DFT results

a (0 1 0)-oriented Sn₂SiGe₃ surface [Cm] (6.4-Å-thick slab passivated with hydrogen) was studied in PBEsol (remark: doubtful: it includes the strain energy of another functional's geometry), where its γ (relative to bulk and molecular H₂) equals 0.355 J/m^2.
Experimentally, CaRhO3 (Cmcm) has a = 3.101, b = 9.855, c = 7.264 Å (powder X-ray diffraction, on the paper's own axes). post-perovskite CaRhO₃ was studied in r2SCAN, where its unit cell dimension a equals 3.114 Å, its b lattice parameter equals 9.815 Å and its lattice parameter c equals 7.296 Å.
Within HSE03, a sheet of NiBr₂ [R3̄m] (2-layer) is found to have an ionisation energy of 7.2 eV.
Within PBEsol, a (0001)-oriented trigonal Te surface [P3₁21] (5.9 Å slab) (remark: doubtful: it includes the strain energy of another functional's geometry) is found to have a specific surface energy of 0.3 J/m^2.
A (10-10) film of InGaAlAs₃ (about 7 Å thick, orientation given in the ordered crystal's axes, with antimony in place of the outermost arsenic) was studied in PBEsol+D3(BJ), where its conduction band minimum below the vacuum level equals 3.9 eV.
Within PBE, molybdenum on the tantalum site (Mo_Ta) in TiTaAl₆ [Cmmm] (1-in-4 replacement) is found to have a density of states N(E) averaged over approximately EF ± 0.4 eV of 0.311 states/eV per atom.
orthorhombic CsPbBr3 [Pnma] was studied in PBE, where its calculated band gap Eg equals 2.9 eV.
Neutral ruthenium on the iridium site (Ru_Ir) in NbRu₂Ir [P4/mmm] (32-atom supercell) was studied in PBEsol, where its mean radial shift ⟨Δr⟩ of the defect's first neighbours (negative if inward) equals -0.006 Å and its maximum host-atom displacement Δr_max equals 0.010 Å.
A sheet of VSnS₄ [C2/m] (2-layer) was studied in PW91, where its density of states N(E) averaged over approximately EF ± 0.2 eV equals 0.417 states/eV per atom, its spin polarisation in the vicinity of the Fermi level equals 59.50 % and its largest local magnetic moment (spin contribution) equals 0.694 μ_B.
Within PBE, a (1 0 0)-oriented SrAgNiAs₂ surface [I4̄m2] (8.5 Å slab) is found to have a density of states N(E) averaged over approximately EF ± 0.2 eV of 0.510 states/eV per atom.
Within SevenNet-l3i5 (machine-learned potential), zirconium on the titanium site (Zr_Ti) in TiCoGa₅ [P4/mmm] (1-in-4 replacement) is found to have a substitution energy E_sub of -0.6 eV.
Antimony on the selenium site (Sb_Se) in hexagonal CdSe (25% Sb-doped) was studied in r2SCAN, where its unit cell dimension a equals 4.309 Å, its lattice parameter c equals 7.456 Å, its average bond length at the dopant site (4 nearest neighbors) equals 2.827 Å and its lattice volume change on a per-atom basis equals 3.542 %.
Within LDA, Li₆VBr₇Cl [I4mm] (remark: doubtful) is found to have a me* of 1.05 m0.
A neutral magnesium vacancy (V_Mg) (site 3 of 3) in ordered Mg₀.₇₅Cd₀.₁₂₅Zn₀.₁₂₅O [P4/mmm] (relative to the pure elements, supercell of 32 atoms) was studied in PBEsol, where its formation energy E_f equals 6.5 eV.
Within HSE06@PBE, a (110) film of InAs (approx. thickness 9 Å, P instead of the outermost As) is found to have a calculated lowest direct bandgap of 1.458 eV.
As measured, Cr3Ga (Pm-3n) has a volume of 12.58 Å³/atom (diffraction). Cr₃Ga [Pm3̄n] was studied in PET-OMat-S (machine-learned potential), where its cell volume per atom equals 12 Å³ per atom.
Within PBEsol, ordered KTa₀.₅Nb₀.₅O₃ [Fm3̄m] is found to have a polycrystalline P-wave velocity of 7.859 km/s, a vt (polycrystal) of 4.595 km/s and a θD from the mean sound velocity of 650.5 K.
A sheet of InSbTe₃ [R3m] (2-layer) was studied in vdW-DF2 (remark: doubtful), where its ionisation energy equals 5.3 eV.
Within PBE, a (112̄0)-oriented CaMn₂P₂ surface [P3̄m1] (7.5 Å slab) is found to have a net magnetic moment μ of 0.9 μB per atom.
Within HSE06, a sheet of WSeTe is found to have an ionisation energy of 5.2 eV.
Within PET-OMAD-S (machine-learned potential), PdAuSn₈ [C222] is found to have a shear modulus (VRH average) of 12.31 GPa and an E_VRH of 34.59 GPa.
Within PBE, neutral tin on the silicon site (Sn_Si) (site 3 of 3) in ordered Sn₀.₅GeSi₁.₅N₄ [Pm] (28-atom supercell) is found to have a mean radial shift ⟨Δr⟩ of the defect's first neighbours (negative if inward) of 0.212 Å and a maximum host-atom displacement Δr_max of 0.272 Å.
Within PBEsol, ordered TiSi₀.₅Ge₀.₅N₂O [P1] is found to have a volumetric mass density of 3.210 g/cm3, a mean distance to the closest neighbouring atom of 1.748 Å, a unit cell dimension a of 5.156 Å, a b lattice parameter of 5.655 Å, a lattice parameter c of 5.675 Å and an average bond length from Si to its 4 closest atoms of 1.713 Å.
Within PBEsol+SOC, a (1 0 0)-oriented ordered PtGe₀.₅Si₀.₅ surface [Pmn2₁] (5.4 Å slab) is found to have a density of states N(E) averaged over approximately EF ± 0.2 eV of 0.479 states/eV per atom.